[r2SCAN meta-GGA] Y₆Ti₂₁C₂₆ (Fm3̄m, cubic): shear modulus G = 138 GPa, Young's modulus = 339 GPa
[r2SCAN meta-GGA] Ti4CuO2 (Cmcm): shear modulus G = 96 GPa, Young's modulus = 247 GPa
[r2SCAN+rVV10] Hf2Se3 (P63/mmc): shear modulus G = 23 GPa, Young's modulus = 58 GPa
[r2SCAN meta-GGA] LuPt₅Si (P4/mmm, tetragonal): shear modulus G = 84 GPa, Young's modulus = 222 GPa
[r2SCAN+rVV10] trigonal platinum dibismuthide (P31m, trigonal): shear modulus G = 21 GPa, Young's modulus = 56 GPa
[r2SCAN+rVV10] Al6CrO12 (R-3): shear modulus G = 129 GPa, Young's modulus = 329 GPa
[r2SCAN+rVV10] K2S (Pnma): shear modulus G = 9 GPa, Young's modulus = 25 GPa
[r2SCAN meta-GGA] CsLiB₂C₁₄ (Pmmm, orthorhombic): shear modulus G = 74 GPa, Young's modulus = 182 GPa
[r2SCAN meta-GGA] Sc3Pb2N2 (P-3m1): shear modulus G = 62 GPa, Young's modulus = 153 GPa
[r2SCAN+rVV10] Ca4Al6O13 (I-43m): shear modulus G = 34 GPa, Young's modulus = 93 GPa
[r2SCAN+rVV10] Zn₃AsTe₂ (P1, triclinic): shear modulus G = 27 GPa, Young's modulus = 69 GPa
[r2SCAN meta-GGA] Mg₃ZnInGa₇Te₁₆ (P4̄, tetragonal): shear modulus G = 17 GPa, Young's modulus = 43 GPa
[r2SCAN+rVV10] AuSnF₉ (P3̄, trigonal): shear modulus G = 16 GPa, Young's modulus = 40 GPa
[r2SCAN meta-GGA] Sc₅Pt₂₆Bi₁₀ (I4, tetragonal): shear modulus G = 34 GPa, Young's modulus = 86 GPa
[r2SCAN+rVV10] ScTiSb (P4/nmm, tetragonal): shear modulus G = 49 GPa, Young's modulus = 126 GPa
[r2SCAN meta-GGA] A-type samarium oxide: shear modulus G = 51 GPa, Young's modulus = 136 GPa [experiment: Sm2O3 (C2/m): shear modulus 54.8 GPa (polycrystal, room-temperature moduli extrapolated linearly to zero porosity); Sm2O3 (phase not stated): Young's modulus 177 GPa (ceramic, 99% dense, 99.9% pure)]
[r2SCAN meta-GGA] ScTa₂AlB₄ (P6₃/mmc, hexagonal): shear modulus G = 189 GPa, Young's modulus = 439 GPa
[r2SCAN meta-GGA] Mg₂WPt₉ (P4/mmm, tetragonal): shear modulus G = 100 GPa, Young's modulus = 263 GPa
[r2SCAN meta-GGA] Zr3PS4 (C2/m): shear modulus G = 37 GPa, Young's modulus = 90 GPa
[r2SCAN+U] ilmenite-type CuVO₃ (R3̄, rhombohedral): shear modulus G = 37 GPa, Young's modulus = 104 GPa
[r2SCAN meta-GGA] Al2TiO5 (P-1): shear modulus G = 122 GPa, Young's modulus = 312 GPa [experiment: Al2TiO5 (Cmcm): Young's modulus 17 GPa (ceramic)]
[r2SCAN meta-GGA] Mg₁₅NiSi₁₆As₃₂ (P2, monoclinic): shear modulus G = 32 GPa, Young's modulus = 84 GPa
[r2SCAN meta-GGA] Nb₅Ge₃ (I4/mcm, tetragonal): shear modulus G = 114 GPa, Young's modulus = 287 GPa
[r2SCAN meta-GGA] Heusler LiIrGa₂: shear modulus G = 42.6 GPa, Young's modulus = 116 GPa
[r2SCAN meta-GGA] Zr₆Au₃C₄ (P6₃/mmc, hexagonal): shear modulus G = 80 GPa, Young's modulus = 207 GPa
[r2SCAN meta-GGA] KAg3GaTa3O12 (R-3): shear modulus G = 89 GPa, Young's modulus = 232 GPa
[r2SCAN meta-GGA] Ba₂₄AgIn₁₆P₃₁ (P1, triclinic): shear modulus G = 21 GPa, Young's modulus = 54 GPa
[r2SCAN+D4] AlTiTe3Cl (Pm): shear modulus G = 10 GPa, Young's modulus = 24 GPa
[r2SCAN+rVV10] Ti₂Bi (I4/mmm, tetragonal), spin-restricted: shear modulus G = 28.5 GPa, Young's modulus = 77.7 GPa
[r2SCAN+rVV10] Ni₃InN (Pm3̄m, cubic): shear modulus G = 75 GPa, Young's modulus = 201 GPa
[r2SCAN meta-GGA] Cs₂PtHfTe₄ (P2/m, monoclinic): shear modulus G = 14 GPa, Young's modulus = 35 GPa
[r2SCAN meta-GGA] Sr2Th3Sn3C (P63/mcm): shear modulus G = 40 GPa, Young's modulus = 98 GPa